## CsAlTiO4 (F-43m)
r2SCAN results
density: 3.27 g/cm³
energy above competing phases: 6 meV/atom
cohesive energy: 5.97 eV/atom

## Cs2CuS2H (P2_1/m)
r2SCAN+rVV10 results
magnetic moment: 0.00 μB/atom

## BaAlGe (P-6m2), (10-12) surface
PBE results
surface energy: 0.70 J/m2

## Ca4Mg4Fe3H22 (P-43m)
HSE06 results
theoretical band gap: 3.82 eV

## (CH3)2SiHN(CH3)2 (T = 150 °C)
PySCF (B3LYP, small basis) results
reaction energy on oxide: -0.67 eV
log10 of the selectivity for oxide: 11.2
log10 of the exposure that coats the hole, in Pa·s: 6.93
log10 of the slower surface's coated share: -10.7

## AFI-structured AlPO4 at a temperature of 370 K and a pressure of 3 bar
PBE-D3(BJ) results
energy above the quartz form: 9.24 kJ/mol per T

## Sr–O in Al5Ga31N36
VASP (PBE+U) results
level above the valence edge: 0.6023 eV
log10 of the hole capture coefficient: -6.60 cm³/s
DLTS peak temperature: 280 K
luminescence energy: 2.46 eV

## NaReN2 (R3m), (01-15) surface
r2SCAN results
remark: may be polar
surface energy: 1.90 J/m2

## atokite (SnPd3)
r2SCAN results
volume: 16.0 Å³/atom
expt.: volume = 15.61 Å³/atom (diffraction)

## CsRu2P2 (I4/mmm)
r2SCAN+rVV10 results
magnetic moment: 0.00 μB/atom

## Hf2NiS6 (P-3m1)
HSE06 results
theoretical band gap: 0.70 eV

## ordered Sn0.5Ge0.5O (Pc)
vdW-DF3-opt2 results
density: 5.22 g/cm³

## (100)-oriented AgS surface (Fm-3m)
r2SCAN results
surface energy: 0.37 J/m2

## AlInO3 (P6_3/mmc)
PBE results
magnetic moment: 0.00 μB/atom

## AgLi3Cl4 (Cm)
r2SCAN results
formation energy: -1.66 eV/atom

## BaLa2Cu6 (P6/mmm), (0001) surface, another cut
r2SCAN results
surface energy: 0.84 J/m2

## Al5Ni2Zr (I4/mmm)
r2SCAN results
magnetic moment: 0.00 μB/atom

## AlK3O3 (C2/m)
an estimate of Eu²⁺'s light (r2SCAN+U ΔSCF and a learned potential's force constants, scaled to measurement) results
estimated energy of Eu²⁺'s 5d-4f emission: 2.12 eV

## Zn2PN3 (Cmc21)
r2SCAN results
volume: 10.4 Å³/atom

## BMe2(SMe), 450 °C
B3LYP-D3(BJ) saddle energies with OrbMol vibrations in transition-state theory results
log10 of the selectivity for oxide: 0.34

## spinel Sn2GeN4
r2SCAN+rVV10 results
volume: 11.9 Å³/atom

## Ir3Zn (R-3m)
r2SCAN results
formation energy: -0.07 eV/atom

## BaRh3AlP2 (P4/nmm), (001) surface, another cut
r2SCAN results
surface energy: 0.77 J/m2

## IrPtSnP (I4mm)
r2SCAN results
volume: 21.0 Å³/atom